crystal & symmetry & case & functional & remark & result & observed \\
\hline
BaAl2GaSi & I4mm & - & HSE & - & ΔE$_{f}$ -0.3 eV/atom & - \\
rhombohedral FrRuF$_{6}$ & R$\bar{3}$m, No. 166 & - & HSE & - & ΔE$_{f}$ -2.3 eV/atom & - \\
Cs2K2ZnP2 & R-3m & +1.5% biaxial strain in the (11-20) plane & GGA-PBEsol & - & energy difference ΔE with respect to the unstrained lattice 1.649 meV/atom; avg. in-plane stress (+ = tension) 0.462 GPa & - \\
cubic LiNbOsPb & F$\bar{4}$3m, No. 216 & - & N12 & - & mean atomic volume 16 Å^3/atom & - \\
trigonal Mg$_{2}$Ga$_{2}$S$_{3}$Te$_{2}$ & P$\bar{3}$m1, No. 164 & - & PBEsol+D3 & - & m$_{h}$* (harmonic average over directions) 0.271 mₑ & - \\
cubic Zn$_{6}$SnO$_{8}$ & Fm$\bar{3}$m, No. 225 & - & LDA & - & m$_{h}$* (harmonic average over directions) 0.815 mₑ & - \\
orthorhombic Sc$_{2}$AgAl & Cmcm, No. 63 & keeping the Sc$_{2}$AgZn lattice & r2SCAN+D3(BJ)-ATM & - & theoretical E$_{gap}$ 0.0 eV & - \\
GaAlNAs & Pmn21 & - & GGA-PBEsol & - & mean atomic volume 15 Å^3/atom & - \\
orthorhombic Zr$_{2}$CoIr$_{3}$In$_{2}$ & C222, No. 21 & - & GGA-PBEsol & - & average DOS within approximately ±0.2 eV of the Fermi level 0.313 states/eV per atom & - \\
tetragonal TiAg$_{5}$ & P4/mmm, No. 123 & keeping the HfAg$_{5}$ lattice & WC & - & net magnetic moment μ 0.2 μB per atom & - \\
ScGaN2 & Cmmm & - & GGA-PBEsol & - & lowest ω$_{opt}$(Γ) (< 0 if imaginary) 41.06 cm-1 & - \\
Ga3Al3P2Bi4 & P3m1 & - & PET-MAD-S 1.6 (machine-learned potential) & - & lowest ω$_{opt}$(Γ) (< 0 if imaginary) 24.76 cm-1 & - \\
tetragonal Li$_{2}$HgBr$_{4}$ & I$\bar{4}$2m, No. 121 & at a pressure of 1 GPa & PET-OMAD-S+D3(BJ) (machine-learned potential) & - & mean atomic volume 25 Å^3/atom & - \\
trigonal HfV$_{3}$Ga$_{2}$C$_{2}$ & P3m1, No. 156 & - & PET-OMat-S (machine-learned potential) & - & isotropic shear modulus μ (Hill approximation) 104.0 GPa; VRH Young's modulus 253.3 GPa; elastic stiffness constant C$_{11}$ 270.3 GPa; elastic stiffness constant C$_{12}$ 71.83 GPa; elastic stiffness constant C$_{13}$ 99.61 GPa; elastic stiffness constant C$_{33}$ 263.6 GPa & - \\
tetragonal zinc selenate (ZnSeO$_{4}$) & I4$_{1}$/a, No. 88 & - & rVV10 & doubtful & m$_{h}$* (harmonic average over directions) 3.043 mₑ & - \\
hexagonal PtPd & P$\bar{6}$m2, No. 187 & - & SOGGA & - & (ρλ)_ab 3.891 10⁻¹⁶ Ω m²; ρ × λ parallel to the c axis 8.015 10⁻¹⁶ Ω m²; relative energy E$_{rel}$ vs. the CuPt-type polymorph 54.22 meV/atom & - \\
monoclinic K$_{3}$In$_{2}$GaO$_{6}$ & C2/m, No. 12 & - & SevenNet-l3i5 (machine-learned potential) & - & mean atomic volume 14 Å^3/atom & - \\
MgRh5 & R32 & +2.4% biaxial strain in the (0001) plane & mBEEF & - & average DOS within approximately ±0.2 eV of the Fermi level 1.357 states/eV per atom; energy difference ΔE with respect to the unstrained lattice 17.41 meV/atom; avg. in-plane stress (+ = tension) 8.328 GPa & - \\
MgHgS2 & P3m1 & - & GLLB-SC & - & m$_{h}$* (harmonic average over directions) 0.455 mₑ & - \\
monoclinic hafnium oxide & P2$_{1}$/c, No. 14 & at a pressure of 2 GPa & vdW-DF2 & - & mean atomic volume 12 Å^3/atom & HfO2 (P21/c) at ambient pressure: volume 11.53 Å³/atom (diffraction) \\
LuNbS4 & #88 & - & TM & - & mean atomic volume 22 Å^3/atom & - \\
A-type Y2O3 & P-3m1 & +1.8% shear strain between [0001] and [11-20] & HSE06+BSE & - & n(589 nm) with excitonic effects 2.167 & unstrained Y2O3 (Ia-3): refractive index 1.92 (average index) \\
Na2GaAlO4 & I-4 & - & r²SCAN & - & ΔE$_{f}$ -2.4 eV/atom & - \\
hexagonal NbWGe & P$\bar{6}$2m, No. 189 & - & GGA-PBEsol & - & electrical resistivity at 300 K 78 μΩ-cm & - \\
cubic LiVOsPb & F$\bar{4}$3m, No. 216 & - & vdW-DF-cx & - & mean atomic volume 16 Å^3/atom & - \\
tetragonal Hf$_{3}$Ru$_{2}$Pt & P4/mmm, No. 123 & keeping the Hf$_{3}$Ru$_{2}$Ni lattice & r²SCAN & - & theoretical E$_{gap}$ 0.0 eV & - \\
monoclinic Cs$_{2}$HfCl$_{4}$Br$_{2}$ & C2/m, No. 12 & - & GGA-PBEsol & - & Debye temperature Θ$_{D}$ from the average sound velocity 114.6 K & - \\
tetragonal CuAu$_{2}$In & P4/mmm, No. 123 & - & vdW-DF-C09 & - & average DOS within approximately ±0.2 eV of the Fermi level 0.281 states/eV per atom; average v$_{F}$ 12.11 10⁵ m/s & - \\
GaAlB2Sb4 & Amm2 & - & Hartree-Fock+SOC & - & mean atomic volume 24 Å^3/atom & - \\
tetragonal Ca$_{3}$Sc$_{2}$Os & P4/mmm, No. 123 & - & SevenNet-0 (machine-learned potential) & - & elastic stiffness constant C$_{11}$ 76.95 GPa; elastic stiffness constant C$_{12}$ 31.97 GPa; elastic stiffness constant C$_{13}$ 27.87 GPa; elastic stiffness constant C$_{33}$ 42.10 GPa; elastic stiffness constant C$_{44}$ 1.83 GPa & - \\
rhombohedral SnGe$_{2}$C & R3m, No. 160 & at a pressure of 6 GPa & r²SCAN & - & average DOS within approximately ±0.2 eV of the Fermi level 0.035 states/eV per atom & - \\
tetragonal CuAgB$_{2}$S$_{4}$ & I$\bar{4}$, No. 82 & - & DSH & - & theoretical E$_{gap}$ 3.3 eV & - \\